Experiment gives unstrained Se (P3221) a highest zone-centre phonon of 237 cm⁻¹ (Raman-active A1 mode).
Task: estimate the PBE+D3(BJ) result for trigonal Se in P3221 (+2.4% biaxial strain in the (0001) plane) (remark: without LO-TO splitting).
Answer: highest phonon wavenumber at q = 0 (without LO–TO splitting) 208 cm^-1

Q: What does MACE-MPA-0 (machine-learned potential) give for a nanosheet of GeSe (constrained to the SnSe lattice) (remark: without LO-TO splitting)?
A: The highest phonon wavenumber at q = 0 (without LO–TO splitting) is 236 cm^-1.

Task: estimate the DFT (LDA) result for cubic LiCoSc₂ in Fm3̄m (constrained to the LiRhSc₂ lattice) (remark: doubtful: differences from other cells or methods may come from unequal k-meshes, smearings or other settings; without LO-TO splitting).
Answer: highest phonon wavenumber at q = 0 (without LO–TO splitting) 399 cm^-1

Task: estimate the PET-OMat-S (machine-learned potential) result for zuktamrurite (FeP₂) (remark: without LO-TO splitting).
Answer: highest phonon wavenumber at q = 0 (without LO–TO splitting) 491 cm^-1

Task: estimate the CHGNet 0.3.0 (machine-learned potential) result for CuAu-ordered In₀.₅Ga₀.₅Sb in P4̄m2 (-0.5% biaxial strain parallel to (001)) (remark: without LO-TO splitting).
Answer: highest phonon wavenumber at q = 0 (without LO–TO splitting) 135 cm^-1

Q: What does DFT (PBEsol) give for LaAlO3 in P3m1 (remark: without LO-TO splitting)?
A: The highest phonon wavenumber at q = 0 (without LO–TO splitting) is 710 cm^-1.

Q: What does DFT (PBE) give for cubic Y₃ScHg₄ in Im3̄m (remark: without LO-TO splitting)?
A: The highest phonon wavenumber at q = 0 (without LO–TO splitting) is 156 cm^-1.

Q: What does PET-OMat-S (machine-learned potential) give for hexagonal Mg₁₀LiPb in P6̄2m (remark: without LO-TO splitting)?
A: The highest phonon wavenumber at q = 0 (without LO–TO splitting) is 263 cm^-1.

Task: estimate the r2SCAN+rVV10 result for tetragonal ZrSiTe in P4/nmm (remark: doubtful: it relaxed to a cell whose proportions differ from the given one's by over 8%; without LO-TO splitting).
Answer: highest phonon wavenumber at q = 0 (without LO–TO splitting) 342 cm^-1

Q: What does EAM (force field) give for ω-Ti (remark: without LO-TO splitting)?
A: The highest phonon wavenumber at q = 0 (without LO–TO splitting) is 287 cm^-1.

Q: What does MACE-MPA-0 (machine-learned potential) give for Au3Ag5Sn8 in Pm (remark: without LO-TO splitting)?
A: The highest phonon wavenumber at q = 0 (without LO–TO splitting) is 161 cm^-1.

Q: What does PET-OMat-S (machine-learned potential) give for KRuMnAs2 in I-4m2 (remark: without LO-TO splitting)?
A: The highest phonon wavenumber at q = 0 (without LO–TO splitting) is 268 cm^-1.